Simulation summary

tetragonal Ag2Sc (No. 139) / PBE0 / formation energy from the elements: -0.30 eV atom⁻¹
cubic yttrium sesquioxide / DFT (PBE) / formation energy from the elements: -3.58 eV atom⁻¹ [expt.: formation enthalpy -1905.3 kJ/mol (298 K)]
orthorhombic Ba5B3O9F (No. 62) / optB86b-vdW / formation energy from the elements: -3.08 eV atom⁻¹
chalcostibite copper antimony disulphide / r2SCANh / formation energy from the elements: -0.34 eV atom⁻¹ [expt.: formation enthalpy -119 kJ/mol (298 K, EMF)]
fergusonite lanthanum orthoniobate / DFT (r2SCAN) / formation energy from the elements: -3.42 eV atom⁻¹
cotunnite-type SnCl2 (Pnma) / vdW-DF-cx / formation energy from the elements: -1.16 eV atom⁻¹ [expt.: formation enthalpy -325 kJ/mol (298 K)]
CsCl-type RhSc / rev-vdW-DF2 / formation energy from the elements: -1.04 eV atom⁻¹ [expt.: formation enthalpy -189 kJ/mol (powder, direct synthesis calorimetry)]
SrSn2Se4 (Fdd2) / r2SCAN, corrected for spin-orbit coupling (remark: it relaxed far from the starting structure) / formation energy from the elements: -0.95 eV atom⁻¹
monoclinic Cu2PbO2 (No. 15) / PBE0 / formation energy from the elements: -0.74 eV atom⁻¹
orthorhombic potassium triniobate (No. 63) / MS2 / formation energy from the elements: -2.68 eV atom⁻¹
SiI4 (Pa-3) / HSEsol / formation energy from the elements: -0.42 eV atom⁻¹ [expt.: formation enthalpy -199.2 kJ/mol, or -0.4129 eV/atom (298 K)]
B2 CuSc / MACE-MPA-0 (a learned potential that was trained on PBE), at its own relaxed structure and not DFT's / formation energy from the elements: -0.28 eV atom⁻¹
monoclinic SnCs2P2Se6 (No. 14) / r2SCANh / formation energy from the elements: -0.74 eV atom⁻¹
orthorhombic LuLa3Se6 (No. 58) / vdW-DF3-opt2 / formation energy from the elements: -2.04 eV atom⁻¹
L12 Pt3Fe (No. 221) / r2SCAN+rVV10, corrected for spin-orbit coupling / formation energy from the elements: -0.28 eV atom⁻¹ [expt.: formation enthalpy -82.78 kJ/mol, or -0.2145 eV/atom (high-temperature direct synthesis calorimetry)]
cadmoselite (cadmium(II) selenide) / HSE06+D3 / formation energy from the elements: -0.69 eV atom⁻¹ [expt.: formation enthalpy -136 kJ/mol]
vuorelainenite (V2MnO4) / revTPSS / formation energy from the elements: -2.08 eV atom⁻¹
niobium tin carbide MAX phase (No. 194) / DFT (r2SCAN) / formation energy from the elements: -0.49 eV atom⁻¹
double perovskite TaAlCa2O6 / HSE06+D3 / formation energy from the elements: -3.28 eV atom⁻¹
marcasite-type ruthenium diantimonide (No. 58) / PBE0 / formation energy from the elements: -0.47 eV atom⁻¹ [expt.: formation enthalpy -50.4 kJ/mol (give or take 0.016, by direct synthesis calorimetry)]
D024 Pd3Zr / DFT (PBEsol) / formation energy from the elements: -0.87 eV atom⁻¹ [expt.: formation enthalpy -338 kJ/mol, or -0.875 eV per atom]
orthorhombic NiLuSi3 (No. 65) / DFT (r2SCAN) / formation energy from the elements: -0.67 eV atom⁻¹
helvine (Mn4Be3Si3O12S) / DFT (LDA) / formation energy from the elements: -2.39 eV atom⁻¹
cubic gadolinium sesquioxide (No. 206) / DFT (PBEsol) / formation energy from the elements: -3.54 eV atom⁻¹ [expt.: formation enthalpy -434 kcal/mol, or -3.764 eV/atom (298 K)]
orthorhombic zinc monoantimonide / r2SCAN+D3 / formation energy from the elements: -0.05 eV atom⁻¹ [expt.: formation enthalpy -4.552 kcal/mol (298 K)]
cementite (Fe3C) (Pnma) / B3LYP / formation energy from the elements: 0.28 eV atom⁻¹ [expt.: formation enthalpy 5 kcal/mol, or 0.0542 eV/atom (298 K)]
monoclinic lithium azide (No. 12) / DFT (r2SCAN) / formation energy from the elements: -0.17 eV atom⁻¹ [expt.: formation enthalpy 2.6 kcal/mol (298 K)]
tetragonal In5CoCe (No. 123) / r2SCAN+rVV10 / formation energy from the elements: -0.33 eV atom⁻¹
monoclinic In2Na2GeS6 (No. 9) / DFT (PBE) / formation energy from the elements: -0.76 eV atom⁻¹
cubic Laves phase Zn2Hf / vdW-DF-cx / formation energy from the elements: -0.24 eV atom⁻¹
α-beryllium monoxide / DFT (r2SCAN) / formation energy from the elements: -2.98 eV atom⁻¹ [expt.: formation enthalpy -3.1 eV/atom (298 K)]
SrB4O7 (Pmn21) / vdW-DF2 / formation energy from the elements: -2.79 eV atom⁻¹ [expt.: formation enthalpy -3332.6 kJ/mol (orthorhombic, 298 K)]